AuCoS2 in R-3m; PBEsol+U (remark: doubtful: the gap is so narrow that the bands may be inverted); effective mass of electrons: 0.52 m0
Ta4W in R-3m; PET-OMAD-S (machine-learned potential); lowest q = 0 optical phonon frequency ν_opt (minus sign if imaginary): 102.2 cm⁻¹
TiReSSe3 in P3m1; rVV10 (remark: without LO-TO splitting); maximum zone-center phonon frequency (no LO-TO splitting): 358 cm⁻¹
chalcopyrite lithium thioindate; MS2 (remark: doubtful: it includes the strain energy of another functional's geometry); formation energy: -1.05 eV atom⁻¹
Cu2ZnSnS4 in I-4, -1.2% biaxial strain in the (001) plane; PBEsol; atomic volume: 19.2 Å³ per atom [lab value: unstrained Cu2ZnSnS4 (I-4): volume = 20.02 Å³/atom (293 K, diffraction)]
Hf6CuAg5 in Cmm2; PET-MAD-S 1.6 (machine-learned potential); B_0: 116 GPa
SrAg2S2 in P-3m1; r2SCAN; atomic volume: 22.3 Å³ per atom
Ag2SiSe3 in P21/c, -3.6% uniaxial strain parallel to [010]; r2SCAN; lowest q = 0 optical phonon frequency ν_opt (minus sign if imaginary): 20.83 cm⁻¹